hcp Na
functional: PBEsol
S-wave velocity of the polycrystalline material: 1.664 km/s
Debye temperature (elastic): 169.3 K
experiment: Debye temperature = 159 K (hcp, calorimetric); Na (Im-3m): transverse speed of sound = 1620 m/s (at 12 MHz)

B1 NaF, +2% axial strain along [111] at fixed cross-section
functional: r²SCAN+D3(BJ)
theoretical VBM–CBM gap: 7.20 eV
experiment: unstrained NaF (NaCl structure, Fm-3m): band gap = 11.6 eV

TaHfC₂ (space group P3̄m1, No. 164), in the unit cell of TaNbC₂
functional: PBEsol
density of states N(E) averaged over approximately EF ± 0.2 eV: 0.287 states/eV per atom
average band velocity magnitude at EF: 5.929 10⁵ m/s
Drude plasma energy ħω_p averaged over directions: 5.113 eV
bare in-plane plasma frequency ωp,ab: 5.152 eV
c-axis unscreened plasma energy: 5.035 eV
ρ × λ (directional average): 12.25 10⁻¹⁶ Ω m²

TiAl3-type TaGa₃, under biaxial strain of +1.2% in the (001) plane
functional: PBE
remark: doubtful
average band velocity magnitude at EF: 3.659 10⁵ m/s

stishovite (SiO2) (space group P42/mnm), -1% uniaxial strain along [110]
functional: PBEsol
strain energy: 1.465 meV per atom
uniaxial normal stress (compression negative): -5.862 GPa

β-Sn, under biaxial strain of +1% in the (001) plane
functional: r2SCAN
density of states N(E) averaged over approximately EF ± 0.2 eV: 0.452 states/eV per atom
average band velocity magnitude at EF: 13.29 10⁵ m/s
Drude plasma energy ħω_p averaged over directions: 9.021 eV
bare in-plane plasma frequency ωp,ab: 9.299 eV
c-axis unscreened plasma energy: 8.438 eV
ρ × λ (directional average): 8.684 10⁻¹⁶ Ω m²

Cd₂MgS₃ (space group Imm2, No. 44)
functional: LDA
V/N: 23.7 Å³ per atom

wurtzite BP (space group P6₃mc, No. 186), under biaxial strain of -2.4% in the (112̄0) plane
functional: PBEsol
incompressibility: 199 GPa
experiment: unstrained BP (F-43m): bulk modulus = 173 GPa

fcc ScH₂
functional: PBEsol
intrinsic resistivity at 300 K: 11.1 μΩ·cm

H-phase Ti₂AlN, under biaxial strain of -0.5% in the (0001) plane
functional: PBEsol
unit-cell edge length a: 2.950 Å
unit-cell edge length c: 13.57 Å
density ρ: 4.441 g cm⁻³
nearest-neighbor distance averaged over all atoms: 2.246 Å
shortest center-to-vertex distance in the Ti coordination polyhedron: 2.058 Å
maximum first-shell Ti–neighbour separation r_max: 2.058 Å
experiment: unstrained Ti2AlN (H phase, P63/mmc): a = 2.991, c = 13.619 Å, density = 4.3 g/cm³ (from X-ray lattice parameters)

wurtzite GaN (space group P63mc)
functional: GW (G0W0 from PBE)
theoretical VBM–CBM gap: 3.13 eV
experiment: band gap = 3.4 eV (wurtzite, at Γ)

B3 AlP, +1% strain applied along the [001] axis
functional: GFN1-xTB (tight binding)
strain energy: 0.464 meV per atom
uniaxial normal stress (compression negative): 0.676 GPa

AlB₂N₂P (space group I4̄m2, No. 119)
functional: PBEsol
V/N: 9.3 Å³ per atom

Ti₂CN (space group R3m, No. 160)
functional: PBEsol
ΔEf: -0.90 eV/atom

B2 CoAl (space group Pm-3m), -2% uniaxial strain along [001]
functional: SevenNet-l3i5 (machine-learned potential)
V/N: 11.6 Å³ per atom

AlBP₂ (space group R3m, No. 160)
functional: PET-MAD-S 1.6 (machine-learned potential)
lowest zone-center optical phonon frequency (negative if imaginary): 143.4 cm-1

Pb (space group Fm-3m)
functional: LDA
density of states N(E) averaged over approximately EF ± 0.2 eV: 0.483 states/eV per atom
average band velocity magnitude at EF: 14.49 10⁵ m/s

Li2PdH2 (space group I4/mmm)
functional: PBEsol
c-axis resistivity scaling figure of merit (ρ0λ): 329.2 10⁻¹⁶ Ω m²

PtMg (space group P2₁3, No. 198)
functional: PET-OMAD-S (machine-learned potential)
V/N: 15.9 Å³ per atom

L12 ScAl₃ (space group Pm3̄m, No. 221)
functional: PBEsol
density of states N(E) averaged over approximately EF ± 0.2 eV: 0.316 states/eV per atom
average band velocity magnitude at EF: 7.531 10⁵ m/s
G_Hill: 73.43 GPa
Young's modulus (Voigt–Reuss–Hill average): 173.9 GPa
elastic tensor component C11: 185.2 GPa
elastic tensor component C12: 45.12 GPa
experiment: shear modulus = 68 GPa (L1_2, 298 K), Young's modulus = 166 GPa (L1_2, 298 K)

wurtzite CdSe (space group P63mc), -1% biaxial strain in the (0001) plane
functional: PBEsol
unit-cell edge length a: 4.264 Å
unit-cell edge length c: 7.095 Å
density ρ: 5.690 g cm⁻³
nearest-neighbor distance averaged over all atoms: 2.625 Å
shortest center-to-vertex distance in the Cd coordination polyhedron: 2.625 Å
maximum first-shell Cd–neighbour separation r_max: 2.635 Å
experiment: unstrained CdSe (cadmoselite, P63mc): density = 5.6738 g/cm³ (X-ray density); unstrained CdSe (wurtzite, P63mc): a = 4.3, c = 7.007 Å

L12 Pt₃Zn
functional: PET-OMAD-S (machine-learned potential)
G_Hill: 69.76 GPa
Young's modulus (Voigt–Reuss–Hill average): 188.8 GPa
highest Γ-point phonon frequency of the simulation cell: 216.0 cm-1
Hill-averaged Poisson ratio: 0.353
longitudinal acoustic velocity (polycrystalline average): 4.062 km/s
S-wave velocity of the polycrystalline material: 1.937 km/s

Pd (space group Fm-3m), +2.25% biaxial strain in the (001) plane, other dimensions held
functional: LDA
theoretical VBM–CBM gap: 0.00 eV
experiment: unstrained Pd (Fm-3m): band gap = 0 eV (a metal, no gap)

hexagonal MoP
functional: PBE
V/N: 14.5 Å³ per atom
experiment: volume = 14.35 Å³/atom (diffraction)